DFT results

NaIn2 [P6/mmm], neutral Na vacancy, 36-atom cell, Na-rich | r²SCAN (remark: doubtful: it includes the strain energy of another functional's geometry) | defect formation energy: 1.0 eV
Ni, (11-20) film, about 8 Å thick, with Co for the outermost Ni | LDA | calculated band gap: 0.0 eV
monoclinic ordered Ga0.5Al0.5N [Cm, monoclinic], neutral nitrogen vacancy (V_N) (site 4 of 6), pure-element reservoirs, 24-atom supercell | PBE (remark: doubtful: it includes the strain energy of another functional's geometry) | defect formation energy: 4.3 eV
Mg2SnSiN4 [C2], Bi substituting for Sn, 1 in 4 | MACE-MPA-0+D3(BJ) (machine-learned potential) | substitution energy: 2.2 eV
Mg6SiSnGe [Imm2], (100) surface, 4.6 Å film | PET-MAD-S 1.6 (machine-learned potential) | surface energy: 0.7 J/m2
hexagonal GaN, (10-10) slab, film thickness 5.5 Å | HSE06@PBE | calculated smallest direct gap: 3.206 eV; vs measured: bulk GaN (wurtzite, P63mc): band gap = 3.5 eV (300 K)
Si5GeN8 [Pm], neutral N vacancy (site 8 of 8), 28-atom cell | PBE (remark: doubtful) | net spin moment of the cell: 0.499 μB | largest spin moment on one atom: 0.107 μB
orthorhombic AlOCl [Pmmn, orthorhombic], 2D form, 2-layer | LDA | electron affinity: 2.3 eV
monoclinic ordered Hf0.4Zr0.6N [C2/m, monoclinic], neutral hydrogen interstitial (H_i), pure-element reservoirs, 30-atom supercell | r²SCAN | defect formation energy: 1.3 eV
orthorhombic ordered Zr0.25Ti0.75O2 [Cmmm, orthorhombic] | SevenNet-l3i5 (machine-learned potential) | energy of formation: -3.1 eV/atom
SnPtSeS3, 2D form | HSE06 | calculated band gap: 2.1 eV
3R-MoS2 [R3m], sheet, 4 layers | HSE06@PBE (remark: doubtful) | ionization energy: 5.2 eV; vs measured: MoS2 (2H monolayer, P63/mmc): ionisation energy = 6.02 eV (monolayer, UPS)
hexagonal MoN [P63/mmc, hexagonal], (10-10) slab, film thickness 4.9 Å | r²SCAN | density of states within about 0.2 eV of the Fermi level: 0.445 states/eV per atom
monoclinic Li2HfO3 [C2/c, monoclinic], (010) slab, film thickness 13.4 Å | HSE06@PBE | calculated band gap: 4.8 eV
LiZrNbCu [Pmm2], (010) surface, 19.5 Å film | PBE | mean distance to the nearest neighbour: 2.620 Å | distance between the film's outermost nuclei: 18.50 Å | shortest distance between two atoms: 2.384 Å
zinc blende InSb | PET-OMAD-S (machine-learned potential) | volume: 35 Å³/atom; vs measured: volume = 34.12 Å³/atom (diffraction)
Al3P2As [P3m1], neutral P vacancy (site 1 of 2), 24-atom cell, from the pure elements | SevenNet-0 (machine-learned potential) | defect formation energy: 3.8 eV
rhombohedral Sc4InGaAl2O12 [R3, rhombohedral] | PBE | mean electron mass: 0.49 m_e
trigonal HfZrSnSe6 [P3m1, trigonal], arsenic replacing selenium (As_Se) (site 6 of 6), 1/24 substitution | vdW-DF-cx | calculated gap between filled and empty levels: 0.000 eV
Al8Sb7As [Fmm2] | PBEsol | mean electron mass: 0.22 m_e
wurtzite InP, (10-10) slab, film thickness 3.6 Å | PBEsol | mean distance to the nearest neighbour: 2.486 Å | distance between the film's outermost nuclei: 1.831 Å | shortest distance between two atoms: 2.486 Å
monoclinic ordered Zr0.5Ti0.5Si [P21/m, monoclinic], neutral titanium vacancy (V_Ti), pure-element reservoirs, 32-atom supercell | PET-MAD-S 1.6 (machine-learned potential) | defect formation energy: 3.2 eV
hexagonal NiCu [P-6m2, hexagonal], (11-20) slab, film thickness 7.4 Å | PBEsol | surface energy: 2.4 J/m2
cubic WFe2Al [Fm-3m, cubic], (110) slab, film thickness 8.3 Å | vdW-DF (remark: not the ground state) | work function: 4.6 eV
Ga5AlN6 [P31m] | PBEsol | lattice constant a: 5.488 Å | lattice constant c: 5.156 Å
orthorhombic HfNbC2 [Pmmm, orthorhombic], yttrium replacing hafnium (Y_Hf), +0.8% biaxial strain in the (100) plane (cubic {110}), 1 in 8 substituted | PET-OMat-S (machine-learned potential) | substitution energy: 1.7 eV
θ-Al2O3 [C2/m], (001) surface, 11.0 Å film | HSE06@PBE | calculated band gap: 4.5 eV; vs measured: bulk Al2O3 (θ, C2/m): band gap = 7.4 eV
rock salt MnO [Fm-3m, cubic], (110) slab, film thickness 6.3 Å | PBE (remark: not the ground state) | net moment: 2.4 μB/atom
trigonal Ti2NbCN2 [P-3m1, trigonal], (10-10) slab, film thickness 10.6 Å | PET-MAD-S 1.6 (machine-learned potential) | surface energy: 2.9 J/m2
hexagonal AlCo [P-6m2, hexagonal] | PBEsol | volume: 12 Å³/atom
hexagonal Ba2ScCAs [P-6m2, hexagonal], (11-20) slab, film thickness 4.2 Å | AM05 | work function: 0.8 eV
trigonal ordered W0.5Mo0.5B2 [P-3m1, trigonal], neutral boron vacancy (V_B) (site 3 of 4), supercell of 48 atoms | PBEsol | density of states within about 0.4 eV of the Fermi level: 0.311 states/eV per atom